DFT results

formula  space group  system  theory  result  lab value
LaRu2P2  I4/mmm  (101) surface, 3.8 Å film  PBEsol  density of states within about 0.2 eV of the Fermi level 1.035 states/eV per atom  -
periclase (magnesium oxide)  -  Ni atom occupying a Mg lattice site, on 1 of 27 sublattice sites  PBE0  computed widest gap near the Fermi level 6.336 eV; computed gap between filled and empty levels 6.336 eV; net spin moment of the cell 2 μB; largest spin moment on one atom 1.700 μB  undoped MgO (rock-salt, Fm-3m): band gap 8.0 eV (approximate value)
Pd7SnP2  Fmmm  Au substituting for Pd (12-fold site), 1 in 21  r²SCAN+rVV10+SOC  density of states within about 0.4 eV of the Fermi level 0.430 states/eV per atom  -
rutile VO2  P42/mnm  -  PBEsol  volume 9.6 Å³/atom  volume 9.77 Å³/atom (diffraction)